DFT results

PBE gives ferrite (iron) a c$_{12}$ of 154.7 GPa, a c$_{44}$ of 104.8 GPa, a maximum local spin moment of 2.234 μB, a Poisson's ratio from the Hill-averaged bulk and shear moduli of 0.310, a longitudinal sound velocity v$_{l}$ (polycrystalline) of 6.204 km s⁻¹ and a polycrystalline transverse sound velocity of 3.256 km s⁻¹. Experiment gives it a C12 of 135.44 GPa (α, single crystal, 300 K, adiabatic), a C44 of 117 GPa (bcc), an ordered moment of 2.18 μB (for Fe, net of 3d and 4s parts, neutron diffraction), a Poisson's ratio of 0.29 (α, 298 K), a longitudinal speed of sound of 5950 m/s (293 K) and a transverse speed of sound of 3.24 km/s (polycrystal, 295 K).
r2SCAN gives face-centered cubic nickel a c$_{12}$ of 171.6 GPa, a c$_{44}$ of 142.5 GPa, a maximum local spin moment of 0.751 μB, a Poisson's ratio from the Hill-averaged bulk and shear moduli of 0.291, a longitudinal sound velocity v$_{l}$ (polycrystalline) of 6.197 km s⁻¹ and a polycrystalline transverse sound velocity of 3.365 km s⁻¹. Experiment gives Ni (Fm-3m) a C12 of 151 GPa, a C44 of 124.2 GPa (single crystal, 300 K), an ordered moment of 0.6 μB (fcc, for Ni, 0 K, neutron diffraction), a Poisson's ratio of 0.31 (fcc, 298 K), a longitudinal speed of sound of 5.63 km/s (polycrystal, 293 K) and a transverse speed of sound of 2.96 km/s (293 K, isotropic solid).
PBE predicts that Co (Fm-3m) has a c$_{12}$ of 171.2 GPa, a c$_{44}$ of 143.3 GPa, a maximum local spin moment of 1.626 μB, a Poisson's ratio from the Hill-averaged bulk and shear moduli of 0.295, a longitudinal sound velocity v$_{l}$ (polycrystalline) of 6.166 km s⁻¹ and a polycrystalline transverse sound velocity of 3.325 km s⁻¹. Experiment gives it a C12 of 160 GPa (298 K), a C44 of 92 GPa (298 K) and a Poisson's ratio of 0.337 (β (fcc), 298 K). Experiment gives Co (P63/mmc) a longitudinal speed of sound of 5.827 km/s (298 K). Experiment gives Co (cubic close-packed (fcc), nanocrystalline, Fm-3m) an ordered moment of 1.8 μB (film, 21.6 nm, for Co, 300 K, SQUID magnetometry). Experiment gives Co (hcp, P63/mmc) a transverse speed of sound of 3037 m/s, or 3.037 km/s (polycrystal).